DFT results

- BiGaTeO6 (P312): hybrid DFT (HSE06) theoretical band gap 3.67 eV [measured: band gap 3.49 eV (298 K, UV-vis diffuse reflectance)]
- LiInHfZrS6 (C2): hybrid DFT (HSE06) theoretical band gap 2.04 eV
- HfZr3O8 (P-42m): hybrid DFT (HSE06) theoretical band gap 5.82 eV
- GaCrSe3 (R3m): hybrid DFT (HSE06) theoretical band gap 1.51 eV
- LaP3O9 (C2221): DFT (r2SCAN) theoretical band gap 5.55 eV
- La3CuSiS7 (P63): hybrid DFT (HSE06) theoretical band gap 2.68 eV
- SrGd7Sc8HO15 (Cm): hybrid DFT (HSE06) theoretical band gap 0.81 eV
- alpha-PbO2-type GeO2: r²SCANh theoretical band gap 3.94 eV [measured: GeO2 (amorphous): optical gap 5.63 eV]
- HfTiW2C4 (P-3m1): DFT (r2SCAN) theoretical band gap 0.00 eV
- SbF3 (Ama2): hybrid DFT (HSE06) theoretical band gap 5.75 eV [measured: optical gap 4.3 eV (UV-vis-NIR absorption edge)]
- Ca4MgSe5 (I4/m): G0W0 with spin-orbit coupling theoretical band gap 4.04 eV
- Hf5In2H4 (I4/mmm): hybrid DFT (HSE06) theoretical band gap 0.00 eV